First-principles data

Ge<sub>5</sub>Pb (#4); RPBE; volume per atom: 25 Å^3/atom
SeTeW, Se<sub>Te</sub><sup>0</sup> in a sheet, 36-atom supercell, referenced to the pure elements; GGA-PBE (remark: doubtful: it includes the strain energy of another functional's geometry); defect formation enthalpy ΔH<sub>f</sub>: -1.0 eV
Bi<sub>2</sub>In<sub>2</sub>Ni<sub>3</sub> (110) surface (#12), 7.9 Å thick layer; r²SCAN; mean density of states in a window of roughly ±0.2 eV centred on E<sub>F</sub>: 0.505 states/eV per atom
Al<sub>2</sub>Se<sub>3</sub> (aluminum selenide) (#9), (010)-oriented surface, 6.7 Å thick layer; PBEsol+D3; ionization potential (IP): 5.9 eV
Co<sub>3</sub>GeSi<sub>2</sub>Ti<sub>3</sub> (#174); GGA-PBE; mean density of states in a window of roughly ±0.4 eV centred on E<sub>F</sub>: 0.733 states/eV per atom
As<sub>2</sub>HfMo (#44), Mo<sub>As</sub><sup>0</sup> (next to 2 Hf and 4 Mo), 36-atom supercell, referenced to the pure elements; r²SCAN (remark: doubtful: it includes the strain energy of another functional's geometry); defect formation enthalpy ΔH<sub>f</sub>: 3.2 eV
Ni<sub>3</sub>PtSi<sub>4</sub> (#146), Al<sub>Si</sub> (next to 6 Ni, 1 Pt and 6 Si), 6.25% Al substitution; GGA-PBE; mean density of states in a window of roughly ±0.4 eV centred on E<sub>F</sub>: 0.385 states/eV per atom
ordered Cd<sub>0.25</sub>Zn<sub>0.75</sub>S<sub>0.75</sub>Se<sub>0.25</sub> (#160); r²SCAN; volume per atom: 22 Å^3/atom
ordered Hf<sub>0.5</sub>Zr<sub>0.5</sub>Br<sub>4</sub> (#3); PET-OMAD-S+D3(BJ) (machine-learned potential); volume per atom: 29 Å^3/atom
tistarite (titanium(III) oxide), (0001)-oriented surface, 4.6 Å thick layer; GGA-PBE (remark: doubtful: it includes the strain energy of another functional's geometry); surface energy per unit area: 1.1 J/m2
ordered Hf<sub>0.25</sub>Zr<sub>0.75</sub>N (#44), V<sub>Hf</sub><sup>0</sup>, 32-atom supercell, referenced to the pure elements; GGA-PBEsol; defect formation enthalpy ΔH<sub>f</sub>: 4.7 eV
HfZrS4, neutral S vacancy (next to 2 Hf and 1 Zr) in a sheet, 36-atom cell; GGA-PBEsol (remark: doubtful); total magnetic moment per cell: 0.487 Bohr magnetons; largest atomic spin magnetic moment: 0.053 Bohr magnetons
rock-salt ZrC (Fm-3m); GGA-PBEsol; unit-cell parameter a: 4.671 Å; theoretical density: 6.728 g/cc; nearest-neighbor distance averaged over all atoms: 2.336 Å; average distance between Zr and its 6 nearest neighbours: 2.336 Å [measured: a = 4.698 Å (cubic), density = 6.73 g/cm³ (cubic, 293 K)]
BiSbSe<sub>2</sub>Te (#160), 2D sheet, 2 monolayers; HSE06@PBE; calculated min. direct gap: 0.753 eV [measured: bulk BiSbSe2Te (alloy, R-3m): band gap = 0.26 eV (5 K, onset of infrared transmittance)]
In2AlAs3 (I-4m2), (100) surface, 8.5 Å film; DFT-LDA (remark: doubtful: it includes the strain energy of another functional's geometry); surface energy per unit area: 0.7 J/m2
ordered Sn<sub>0.75</sub>Si<sub>0.25</sub>S<sub>2</sub> (#12); rVV10 (remark: doubtful: it includes the strain energy of another functional's geometry); enthalpy of formation: -0.5 eV per atom